Simulation summary

r²SCAN predicts that Li6CoO4 (space group P42/nmc) has a computed smallest direct gap of 1.70 eV. r²SCAN gives NiV3 (space group Pm-3n) a magnetization M of 0.0 Bohr magnetons per atom. r²SCAN predicts that Cr3Nb3BP2 (space group P-62m) has a crystal density of 7.41 g/cc, a formation energy with respect to competing phases of 57 meV per atom, a cohesive energy per atom of 5.39 eV per atom and an electronic density of states at the Fermi level N(EF) of 0.22 per eV per atom. PET-OMATPES scaled to r2SCAN+rVV10, in a cluster expansion on structures that the potential relaxed and DFT didn't gives ZnCu2O3 (space group F222) (pair: Cu Zn) (remark: or higher) an onset temperature of the fully disordered phase (DFT-scaled ML-potential cluster expansion) of 4000 K. r²SCAN gives AsP (space group P213) an E_f of 0.1 eV per atom. GGA-PBE predicts that ScHfNi (space group Fmmm) has an E_f of -0.3 eV per atom. r²SCAN predicts that AuFe2Cs2O3 (space group P63) has an E_f of -1.2 eV per atom. r²SCAN predicts that Ba2InPaO6 (space group Fm-3m) has a crystal density of 7.39 g/cc, a formation energy with respect to competing phases of -54 meV per atom and a cohesive energy per atom of 6.13 eV per atom. DD-r2SCANH with spin-orbit coupling gives LiNaTe (space group Pnma) a computed E_gap of 4.0 eV. r2SCANh gives Tl2P2S6 (space group Immm) a magnetization M of 0.0 Bohr magnetons per atom. r²SCAN predicts that SnZrLu (space group Pnma) has a magnetization M of 0.5 Bohr magnetons per atom. HSE gives Ag2TiSe3 (space group Cmc21) a computed E_gap of 1.1 eV. r²SCAN gives antifluorite Na2Te a computed E_gap of 2.7 eV. HSE gives Tl4WO5 (space group Aea2) a computed E_gap of 2.4 eV. r²SCAN predicts that Sn2Pd2La (space group P4/nmm) has an average volume per atom of 23 Å³/atom. r2SCANh gives MoLaN3 (space group R3c) an average volume per atom of 13 Å³/atom. r²SCAN gives WMnCuTe4 (space group P-42c) an average volume per atom of 31 Å³/atom. GGA-PBE gives GaTlPtBa5 (space group Fmmm) a crystal density of 5.94 g/cc, a formation energy with respect to competing phases of 17 meV per atom, a cohesive energy per atom of 2.89 eV per atom and an electronic density of states at the Fermi level N(EF) of 1.15 per eV per atom. r²SCAN predicts that Ca3PN (space group Pnma) has a magnetization M of 0.0 Bohr magnetons per atom. GGA-PBE predicts that ZrWZn (space group P-4m2) has an E_f of -0.1 eV per atom. r2SCAN+U predicts that Mn2LiAsO6 (space group R3) has a maximum local moment m_max of 4.13 μB, a magnetization of 0.00 T and a lowest energy among non-FM spin configurations, referenced to FM of -0.7 meV per magnetic atom. r²SCAN gives GaCo2Sr2C (space group Immm) an average volume per atom of 20 Å³/atom. r²SCAN gives Y2TaReN6 (space group R3) an average volume per atom of 12 Å³/atom. r²SCAN gives PtRhLaSi (space group Cmcm) an E_f of -1.3 eV per atom. GGA-PBE predicts that TlTe (space group I4/mcm) has an average volume per atom of 35 Å³/atom. Measurements on TlTe (P42/nmc) find a volume of 31.97 Å³/atom (diffraction). HSEsol gives GaNaRb2As2 (space group Ibam) a computed smallest direct gap of 1.54 eV, a crystal density of 4.01 g/cc and a formation energy with respect to competing phases of -72 meV per atom. PBEsol, at 300 K with vibrations predicts that NiY6I10 (space group P-1) has a PBEsol volume at 300 K including vibrational effects of 36.14 Å³/atom. Experimentally, it has a volume of 36.06 Å³/atom (293 K, diffraction). r²SCAN gives osarsite (OsAsS) (space group P21/c) an E_f of -0.4 eV per atom. GGA-PBE gives AuRb (space group Fm-3m) an E_f of -0.3 eV per atom. GGA-PBE predicts that CsFeS2 (space group I-42d) has a magnetization M of 0.0 Bohr magnetons per atom. GGA-PBE gives RbFe2O4H (space group Ama2) a magnetization M of 0.0 Bohr magnetons per atom. r²SCAN gives RhNaSe2 (space group R-3m) a magnetization M of 0.0 Bohr magnetons per atom.